DFT results

crystal  space group  system  method  remark  calculated smallest direct gap [eV]  experiment
2H-ZnS  -  +2.25% biaxial strain in (0001), no Poisson relaxation  HSE06@PBE  -  3.278  unstrained ZnS (2H, P63mc): band gap 3.91 eV (2 K, gap at Gamma)
zincblende Si0.5Ge0.5  -  -0.5% (001) biaxial strain  GW (G0W0@PBEsol)  -  2.600  -
InAlO3  R3m  -  HSE06@PBE  -  4.167  -
delafossite AgInO2  R-3m  +1% (0001) biaxial strain  HSE06@PBE  -  2.555  unstrained AgInO2 (3-layer polytype, R-3m): smallest direct gap 3.0 eV (powder, diffuse reflectance)
B3 ZnO  -  -  PBE0@PBE  -  3.161  band gap 3.27 eV (zinc blende)
HfPtSi  F-43m  -  revTPSS  -  2.080  -
CuScO2  R-3m  constrained to the CuInO2 lattice  WC  -  2.301  unstrained CuScO2 (3-layer polytype, R-3m): optical gap 3.88 eV (powder, UV-vis absorption spectra)
frankdicksonite (BaF2)  -  under 7.5 GPa pressure  DFT (PBE)  -  7.173  BaF2 (Fm-3m) at ambient pressure: smallest direct gap 11.0 eV (far-UV reflectance)
zincblende AlAs  F-43m  under 1 GPa pressure  revPBE  -  2.119  AlAs (F-43m) at ambient pressure: smallest direct gap 3.0 eV (approximate)
rutile SnO2  P42/mnm  +4.5% (001) biaxial strain  GW (G0W0@PBE)  -  1.808  SnO2 (P42/mnm): band gap 3.6 eV (n-type)
AlBP2  P3m1  +1% (11-20) biaxial strain  GW (G0W0@PBE)  -  1.971  -
Sr2NH  R-3m  +1.2% uniaxial strain along [11-20]  r2SCAN+D4  -  2.128  -
2H-SnS2  P-3m1  -2.25% uniaxial strain along [1-100], other dimensions held  LDA+SOC  -  1.706  unstrained SnS2 (CdI2 type (C6), P-3m1): smallest direct gap 2.88 eV (direct transition, optical absorption)
Cd2HgSeTe2  I-4m2  -  B3LYP  -  1.040  -
LaScO3  P-6m2  under 1.5 GPa pressure  B3LYP  -  3.773  LaScO3 (Pnma) at ambient pressure: band gap 6.0 eV (onset of optical conductivity)
ScInAlN3  P3m1  uniaxial ε_[0001] = +3%, ε_⊥ = 0  HSE03  -  3.096  -
zincblende BeS  F-43m  uniaxial ε_[111] = +3%, ε_⊥ = 0  r2SCAN0  -  7.422  -
antifluorite K2Se  -  constrained to the K2S lattice  mBJ  -  4.871  -
ScYAlN3  P3m1  -  PBE0  -  3.307  -
Li2O  Fm-3m  -  GW (G0W0@PBE)  -  7.884  -
ε-FeSi  -  -  GW (G0W0@PBE)  doubtful  0.190  smallest direct gap 0.07 eV (cubic FeSi (B20), single crystal, 7 K, spectroscopic ellipsometry)
ZrPdSn  F-43m  -  GLLB-SC  -  1.139  -
ordered Mg0.5Cd0.5Se  P3m1  -  DFT (PBEsol)  -  1.295  -
c-BAs  -  -1.6% (111) biaxial strain  MS2  -  3.634  unstrained BAs (zinc blende, F-43m): smallest direct gap 4.12 eV (300 K, spectroscopic ellipsometry)
zinc-blende GaSb  F-43m  -  RPBE+D3  -  0.235  band gap 0.67 eV
K3Sb  P63/mmc  -  HSE06@PBE  -  0.953  band gap 1.1 eV (hexagonal, n-type photocathode)
δ-HAlO2  Pmn21  +1.5% (001) biaxial strain  DFT (PBEsol)  -  5.747  -
zincblende CdSe  -  uniaxial strain ε = -2.4% along [001]  DFT (PBEsol)  -  0.383  unstrained CdSe (sphalerite, F-43m): band gap 1.7 eV (300 K, direct)
B3 BeSe  -  -  DFT-LDA  -  4.424  smallest direct gap 5.5 eV (zincblende, direct gap at zone centre)
w-BN  P63mc  -2% (10-10) biaxial strain  non-SCC DFTB (tight binding)  -  8.627  BN (hexagonal (h-BN), P63/mmc): smallest direct gap 6.4 eV (film, 300 K, photocurrent spectroscopy)
orthorhombic SiS2  -  -  PBEsol+D3  -  2.783  -
cubic ZnTe  -  -  WC  -  1.206  band gap 2.3 eV (300 K)